DFT results

Task: estimate the DFT-PBE result for NiFeMn in Cm, No. 8 (-0.75% uniaxial strain along [010]).
Answer: density of states within about 0.4 eV of the Fermi level 1.349 states/eV per atom, largest spin moment on one atom 1.889 μB, energy relative to the unstrained cell 0.681 meV/atom and uniaxial stress, positive in tension -2.593 GPa

Q: What does DFT-r2SCAN give for B1 potassium bromide?
A: The melting point is 910.1 K.
Experiment gives it a melting point of 730 °C (cubic, single crystal).

Task: estimate the DFT-r2SCAN result for an atomically thin sheet of ordered In0.5Ga0.5Se.
Answer: calculated band gap 1.91 eV

Q: What does r2SCAN+rVV10 give for MgCo2O4 in Pmmn (-3.6% biaxial strain in the (100) plane)?
A: The volume is 8.9 Å³/atom.

Q: What does DFT (LDA) give for hexagonal diamond Si in P63/mmc (remark: without LO-TO splitting)?
A: The highest zone-center phonon is 516 cm-1.
When it is measured, the highest zone-centre phonon is 516 cm⁻¹ (4-layer polytype, powder, Raman at room temperature).

Task: estimate the DFT-PBE result for Pd4GeSi3 in Pm (+1% uniaxial strain along [100]).
Answer: density of states within about 0.2 eV of the Fermi level 0.267 states/eV per atom, energy relative to the unstrained cell 0.402 meV/atom and uniaxial stress, positive in tension 0.880 GPa

Task: estimate the PET-OMat-S (machine-learned potential) result for MgCa3 in Fm-3m, No. 225.
Answer: lowest optical phonon at the zone centre (negative if imaginary) 115.4 cm⁻¹

Task: estimate the DFT-PBE result for MoNbTi2N4 in P3m1, No. 156.
Answer: lattice constant a 2.898 Å, lattice constant c 11.18 Å, density 6.954 g/cm³, mean distance to the nearest neighbour 2.152 Å, shortest distance from Mo to its first shell of neighbours 2.150 Å and longest distance from Mo to its first shell of neighbours 2.160 Å

Q: What does DFT (LDA) give for ordered Sn0.5Ge0.5S in R-3m, No. 166?
A: The formation energy is -0.48 eV/atom.

Task: estimate the revPBE result for GaScP2O8 in P-4, No. 81.
Answer: calculated smallest direct gap 4.876 eV

Q: What does PBE+D3 give for fluorite CdF2 in Fm-3m (on the lattice of CaF2) (remark: without LO-TO splitting)?
A: The highest zone-center phonon is 288 cm-1.
As measured, unstrained CdF2 (Fm-3m) has a highest zone-centre phonon of 315 cm⁻¹ (300 K, Raman scattering).

Q: What does PET-OMat-S (machine-learned potential) give for ZrSi7C8 in P3m1, No. 156?
A: The formation energy is -0.16 eV/atom.

Q: What does DFT-PBE give for LaBiGa2O6 in P-3m1?
A: The calculated smallest direct gap is 2.572 eV.

Q: What does DFT-PBE give for rock-salt indium nitride (on the lattice of HfN)?
A: The shear modulus (Hill average) is 132.9 GPa, the Young's modulus (Hill average) is 341.4 GPa, the elastic constant C12 is 175.6 GPa, the elastic constant C44 is 132.5 GPa and the transverse speed of sound in a polycrystal is 3.805 km/s.

Q: What does DFT-PBE give for TaNb2C3 in Immm (on the lattice of TaNb2N3)?
A: The density of states within about 0.2 eV of the Fermi level is 0.320 states/eV per atom.

Task: estimate the DFT-PBE result for FeTeSe in Pmn21, No. 31 (+2% biaxial strain in the (001) plane).
Answer: longest distance from Se to its first shell of neighbours 2.801 Å and strain normal to the (001) plane -0.627 %

Q: What does MACE-MPA-0 (machine-learned potential) give for tetragonal Nb5Ge3?
A: The volume is 16.8 Å³/atom.

Task: estimate the PET-MAD-S 1.6+D3(BJ) (machine-learned potential) result for Mo2S3Se in P2/m.
Answer: formation energy -0.99 eV/atom

Q: What does DFT-PBEsol give for CaMgCo2Al8 in Cmmm (+2% biaxial strain in the (001) plane)?
A: The density of states within about 0.4 eV of the Fermi level is 0.295 states/eV per atom.

Task: estimate the DFT-PBE result for ordered Sc0.8Ga0.2N in C2/m, No. 12.
Answer: hole mass (harmonic mean over directions) 0.431 m_e

Q: What does DFT-PBEsol give for CdTl2GeTe4 in I-42m, No. 121?
A: The calculated band gap is 0.34 eV.

Q: What does DFT-PBEsol give for NiCoFe2 in P4/mmm, No. 123 (-2% biaxial strain in the (001) plane)?
A: The volume is 10.9 Å³/atom.

Q: What does DFT-PBEsol give for Ru4WNbTa2 in P4mm, No. 99?
A: The density of states within about 0.2 eV of the Fermi level is 0.941 states/eV per atom.

Task: estimate the DFT-PBEsol result for Ge3SSe2 in P-3m1, No. 164.
Answer: density 5.464 g/cm³, mean distance to the nearest neighbour 2.731 Å, lattice constant a 3.882 Å, lattice constant c 9.498 Å and mean distance from the Ge site to its 6 nearest neighbours 2.744 Å